Simulation summary

compound; symmetry; system; functional; result; measured
rhombohedral KO3Nb; -; -; PBEsol; "modulus of rigidity (Hill average) 48.76 GPa; E_VRH 130.4 GPa; C11 240.3 GPa; C12 95.79 GPa; C13 72.94 GPa"; -
NaPb; P4/mmm; -; PET-OMAD-S (machine-learned potential); "modulus of rigidity (Hill average) 12.59 GPa; E_VRH 32.45 GPa; C11 48.44 GPa; C12 18.18 GPa; C13 18.07 GPa; C33 30.85 GPa"; -
2H-silver aluminate; -; -; PET-OMAD-S (machine-learned potential); "modulus of rigidity (Hill average) 63.07 GPa; E_VRH 167.8 GPa; C11 295.7 GPa; C12 83.04 GPa; C13 68.64 GPa; C33 480.4 GPa"; -
rock-salt lithium hydride; -; -; PBEsol; "modulus of rigidity (Hill average) 44.80 GPa; E_VRH 95.80 GPa; C11 90.37 GPa; C12 10.42 GPa; C44 48.33 GPa"; shear modulus 35.6 GPa (polycrystal, 298 K, 7Li isotope, ultrasound), Young's modulus 79.3 GPa (polycrystal, 298 K, 7Li isotope, Voigt average of single-crystal constants, ultrasound), C11 63.6 GPa (single crystal, ultrasonic sound velocity), C12 14.85 GPa (single crystal, 298 K, natural Li isotopes, adiabatic), C44 42.4 GPa (single crystal, ultrasonic sound velocity)
orthorhombic NbTaMo2; Cmmm; -; PET-OMat-S (machine-learned potential); "modulus of rigidity (Hill average) 59.15 GPa; E_VRH 162.6 GPa; isotropic Poisson ratio (VRH) 0.374; polycrystalline longitudinal elastic wave velocity vl 5.073 km s⁻¹; polycrystalline transverse sound velocity 2.275 km s⁻¹; elastic Debye temperature θD 297.6 K"; -
2H-tin disulfide; -; at 1 gigapascals; PBE+D3(BJ); "modulus of rigidity (Hill average) 26.80 GPa; E_VRH 67.11 GPa; C11 134.6 GPa; C12 37.46 GPa; C13 21.55 GPa"; -
tetragonal CdZnTe2; P-4m2; -; PBEsol; "modulus of rigidity (Hill average) 18.03 GPa; E_VRH 47.88 GPa; C11 74.52 GPa; C12 25.27 GPa; C13 38.91 GPa"; -
tetragonal IrCu; P4/mmm; -; MACE-MPA-0 (machine-learned potential); "modulus of rigidity (Hill average) 65.58 GPa; E_VRH 178.8 GPa; C11 356.0 GPa; C12 175.4 GPa; C13 186.0 GPa; C33 219.1 GPa"; -
tetragonal Ge3Sn; P-4m2; -; PBEsol; "modulus of rigidity (Hill average) 36.78 GPa; E_VRH 91.29 GPa; C11 112.4 GPa; C12 22.50 GPa; C13 41.13 GPa; C33 94.56 GPa"; -
tetragonal BaZn2Si2; I4/mmm; -; PET-OMAD-S (machine-learned potential); "modulus of rigidity (Hill average) 44.98 GPa; E_VRH 110.0 GPa; C11 111.3 GPa; C12 35.74 GPa; C13 46.82 GPa; C33 116.1 GPa"; -
L10 CuPd; -; -; PBEsol; "modulus of rigidity (Hill average) 52.82 GPa; E_VRH 144.6 GPa; highest Γ-point phonon frequency of the simulation cell 243.5 1/cm; isotropic Poisson ratio (VRH) 0.369"; -
wurtzite MgSe; P63mc; -; PBEsol; "modulus of rigidity (Hill average) 14.47 GPa; E_VRH 39.42 GPa; C11 68.88 GPa; C12 40.81 GPa; C13 35.48 GPa"; -